DFT results

formula  symmetry  system  method  remark  result  experiment
monoclinic Ge2SnTe4  C2/m  -2.4% biaxial strain parallel to (001)  r2SCAN meta-GGA  -  lattice parameter a 15.57 Å; lattice parameter b 4.008 Å; lattice constant c 7.413 Å; crystallographic density Dx 6.182 g cm⁻³; mean nearest-neighbour (NN) spacing 2.880 Å; shortest center-to-vertex distance in the Te coordination polyhedron 2.807 Å  -
monoclinic Al2Ti2O7  C2/c  [001] axis strained uniaxially by +1.5%  r2SCAN meta-GGA  -  lattice parameter a 6.847 Å; lattice parameter b 7.876 Å; lattice constant c 10.42 Å; crystallographic density Dx 3.299 g cm⁻³; mean nearest-neighbour (NN) spacing 1.789 Å; shortest center-to-vertex distance in the O coordination polyhedron 1.759 Å  -
triclinic C6H6N4O2  P-1  -  HSE06+D3  -  lattice parameter a 5.023 Å; lattice parameter b 7.029 Å; lattice constant c 10.09 Å; crystallographic density Dx 1.663 g cm⁻³; mean nearest-neighbour (NN) spacing 1.150 Å; shortest center-to-vertex distance in the N coordination polyhedron 1.011 Å  a = 5.025, b = 7.098, c = 10.12 Å (single crystal, 153 K, single-crystal diffraction, on the paper's own axes)
orthorhombic CaNiSi2  Cmcm  -  r2SCAN meta-GGA  -  lattice parameter a 4.084 Å; lattice parameter b 16.74 Å; lattice constant c 3.901 Å; crystallographic density Dx 3.859 g cm⁻³; mean nearest-neighbour (NN) spacing 2.480 Å; shortest interatomic distance involving Ni 2.290 Å  -
cubic monosilane (SiH4)  I-43m  -2.4% biaxial strain parallel to (111)  HSE06+D3  doubtful: two programs disagree under rVV10  lattice parameter a 5.128 Å  -
rhombohedral ordered W0.5Mo0.5O3  R3m  -  HSE06 hybrid DFT  -  lattice parameter a 5.389 Å; lattice constant c 13.35 Å; crystallographic density Dx 5.576 g cm⁻³; mean nearest-neighbour (NN) spacing 1.763 Å  -
ScSb  P213  -  GGA-PBEsol  -  lattice parameter a 5.668 Å; crystallographic density Dx 6.080 g cm⁻³; mean nearest-neighbour (NN) spacing 2.944 Å  -
ilmenite-type ZnSnO3  R-3  -  GGA-PBEsol  -  lattice parameter a 5.315 Å; lattice constant c 14.04 Å; crystallographic density Dx 6.731 g cm⁻³; mean nearest-neighbour (NN) spacing 2.033 Å  a = 5.284, c = 14.091 Å (powder, X-ray diffraction)
monoclinic MnHgF2  C2/m  +3% biaxial strain parallel to (001)  GGA-PBEsol  -  lattice parameter a 15.17 Å; lattice parameter b 3.399 Å; lattice constant c 5.937 Å; crystallographic density Dx 6.437 g cm⁻³; mean nearest-neighbour (NN) spacing 2.466 Å; shortest center-to-vertex distance in the Hg coordination polyhedron 3.399 Å  -
rhombohedral VS2H  R3m  -  HSE06+D3  -  lattice parameter a 3.090 Å; lattice constant c 18.95 Å; crystallographic density Dx 3.688 g cm⁻³; mean nearest-neighbour (NN) spacing 2.072 Å; shortest center-to-vertex distance in the V coordination polyhedron 1.784 Å; longest V–X distance (X = first-shell neighbor) 1.784 Å  -
orthorhombic Sc3RhGaAl2SnGe  Ima2  -  r2SCAN meta-GGA  -  lattice parameter a 8.244 Å; lattice parameter b 11.75 Å; lattice constant c 6.804 Å; crystallographic density Dx 5.570 g cm⁻³; mean nearest-neighbour (NN) spacing 2.660 Å  -
monoclinic ordered Ga0.5Al1.5NAs  Cm  -  r2SCAN meta-GGA  -  lattice parameter a 12.95 Å; lattice parameter b 3.555 Å; lattice constant c 6.136 Å; crystallographic density Dx 4.346 g cm⁻³; mean nearest-neighbour (NN) spacing 2.077 Å; cell angle beta (conventional cell) 117.3 degrees  -
rhombohedral ScTlSe2  R-3m  -  r2SCAN meta-GGA  -  lattice parameter a 3.962 Å; lattice constant c 23.13 Å; crystallographic density Dx 6.451 g cm⁻³; mean nearest-neighbour (NN) spacing 2.872 Å  a = 3.937, c = 23.194 Å (powder)
rhombohedral Pt3O8  R-3  +2% biaxial strain parallel to (0001)  r2SCAN meta-GGA  -  lattice parameter a 7.185 Å; lattice constant c 8.097 Å; crystallographic density Dx 9.817 g cm⁻³; mean nearest-neighbour (NN) spacing 1.953 Å; shortest center-to-vertex distance in the O coordination polyhedron 1.926 Å; longest O–X distance (X = first-shell neighbor) 2.075 Å  -
triclinic KPH  P1  [100] axis strained uniaxially by +1.5%  GGA-PBEsol  -  lattice parameter a 4.959 Å; lattice parameter b 5.793 Å; lattice constant c 5.945 Å; crystallographic density Dx 1.621 g cm⁻³; mean nearest-neighbour (NN) spacing 1.857 Å; shortest center-to-vertex distance in the K coordination polyhedron 2.622 Å  -
trigonal Ba3FeNb2O9  P-3m1  -  r2SCAN meta-GGA  -  lattice parameter a 5.792 Å; lattice constant c 7.068 Å; crystallographic density Dx 6.451 g cm⁻³; mean nearest-neighbour (NN) spacing 2.170 Å  -
orthorhombic carbon dioxide (CO2)  Pbcn  -  HSE06+D3  doubtful: two programs disagree under rVV10  lattice parameter a 4.857 Å; lattice parameter b 6.420 Å  -
rhombohedral RbIn2TiCl6  R3  +1.5% biaxial strain parallel to (0001)  GGA-PBEsol  -  lattice parameter a 7.610 Å; lattice constant c 18.10 Å; crystallographic density Dx 3.159 g cm⁻³; mean nearest-neighbour (NN) spacing 2.614 Å; shortest center-to-vertex distance in the In coordination polyhedron 3.044 Å; longest In–X distance (X = first-shell neighbor) 3.256 Å  -
orthorhombic PbSiCSn  Pmm2  -  r2SCAN meta-GGA  -  lattice parameter a 3.314 Å; lattice parameter b 3.519 Å; lattice constant c 14.85 Å; crystallographic density Dx 7.020 g cm⁻³; mean nearest-neighbour (NN) spacing 2.367 Å  -
monoclinic MgAgAlSe3  Cm  [010] axis strained uniaxially by -3%  HSE06 hybrid DFT  -  lattice parameter a 13.83 Å; lattice parameter b 3.941 Å; lattice constant c 6.133 Å; crystallographic density Dx 4.383 g cm⁻³; mean nearest-neighbour (NN) spacing 2.447 Å; shortest center-to-vertex distance in the Mg coordination polyhedron 2.527 Å  -
orthorhombic HfZrTa2NbC5  Imm2  +3% biaxial strain parallel to (001)  r2SCAN meta-GGA  -  lattice parameter a 3.311 Å; lattice parameter b 4.679 Å; lattice constant c 15.84 Å; crystallographic density Dx 10.62 g cm⁻³; mean nearest-neighbour (NN) spacing 2.274 Å; shortest center-to-vertex distance in the Ta coordination polyhedron 2.253 Å  -
orthorhombic HfTi2Ga4  Immm  -  r2SCAN meta-GGA  -  lattice parameter a 3.179 Å; lattice parameter b 4.099 Å; lattice constant c 17.61 Å; crystallographic density Dx 8.006 g cm⁻³; mean nearest-neighbour (NN) spacing 2.583 Å; shortest center-to-vertex distance in the Hf coordination polyhedron 2.872 Å  -
trigonal W3S2Se2Te2  P3m1  P = 0.5 GPa  HSE06+D3  -  lattice parameter a 3.290 Å; lattice constant c 20.21 Å; crystallographic density Dx 9.016 g cm⁻³; mean nearest-neighbour (NN) spacing 2.506 Å; shortest center-to-vertex distance in the W coordination polyhedron 2.407 Å; longest W–X distance (X = first-shell neighbor) 2.688 Å  -
tetragonal FeMoO4Cl  P4/nmm  -  rVV10  -  lattice parameter a 6.723 Å; lattice constant c 5.340 Å; crystallographic density Dx 3.457 g cm⁻³; mean nearest-neighbour (NN) spacing 1.874 Å  a = 6.685, c = 5.089 Å (diffraction)
cubic TiNi4Au  F-43m  -  r2SCAN meta-GGA  -  lattice parameter a 6.646 Å; crystallographic density Dx 10.85 g cm⁻³; mean nearest-neighbour (NN) spacing 2.485 Å; shortest center-to-vertex distance in the Ti coordination polyhedron 2.756 Å; longest Ti–X distance (X = first-shell neighbor) 2.878 Å  -
tetragonal Zr4FeCo  I422  -  r2SCAN meta-GGA  -  lattice parameter a 6.257 Å; lattice constant c 5.671 Å; crystallographic density Dx 7.175 g cm⁻³; mean nearest-neighbour (NN) spacing 2.702 Å  -
rhombohedral ZnMn2TiO6  R3  +0.75% biaxial strain parallel to (0001)  HSE06 hybrid DFT  -  lattice parameter a 5.065 Å; lattice constant c 13.99 Å; crystallographic density Dx 5.117 g cm⁻³; mean nearest-neighbour (NN) spacing 1.920 Å; shortest center-to-vertex distance in the Mn coordination polyhedron 1.885 Å; longest Mn–X distance (X = first-shell neighbor) 2.277 Å  -
orthorhombic NbRh5  Cmmm  -  r2SCAN meta-GGA  -  lattice parameter a 3.853 Å; lattice parameter b 11.52 Å; lattice constant c 3.866 Å; crystallographic density Dx 11.76 g cm⁻³; mean nearest-neighbour (NN) spacing 2.691 Å; shortest center-to-vertex distance in the Nb coordination polyhedron 2.688 Å  -
tetragonal ZrWCoSi2  I-4m2  +1.5% biaxial strain parallel to (001)  GGA-PBEsol  -  lattice parameter a 3.788 Å; lattice constant c 10.55 Å; crystallographic density Dx 8.556 g cm⁻³; mean nearest-neighbour (NN) spacing 2.466 Å; shortest center-to-vertex distance in the Zr coordination polyhedron 2.915 Å; longest Zr–X distance (X = first-shell neighbor) 2.915 Å  -
monoclinic Al2Ga3N3As2  C2  +3% biaxial strain parallel to (001)  HSE06 hybrid DFT  -  lattice parameter a 11.12 Å; lattice parameter b 5.054 Å; lattice constant c 7.633 Å; crystallographic density Dx 4.986 g cm⁻³; mean nearest-neighbour (NN) spacing 2.068 Å; shortest center-to-vertex distance in the Ga coordination polyhedron 2.021 Å  -
rhombohedral In3Ga4P4As3  R3m  -1.5% biaxial strain parallel to (0001)  HSE06 hybrid DFT  -  lattice parameter a 4.010 Å; crystallographic density Dx 4.954 g cm⁻³; mean nearest-neighbour (NN) spacing 2.438 Å  -
Ni2Mo2Si3Ge  P4mm  -  r2SCAN meta-GGA  -  lattice parameter a 3.036 Å; lattice constant c 11.18 Å; crystallographic density Dx 7.510 g cm⁻³; mean nearest-neighbour (NN) spacing 2.528 Å  -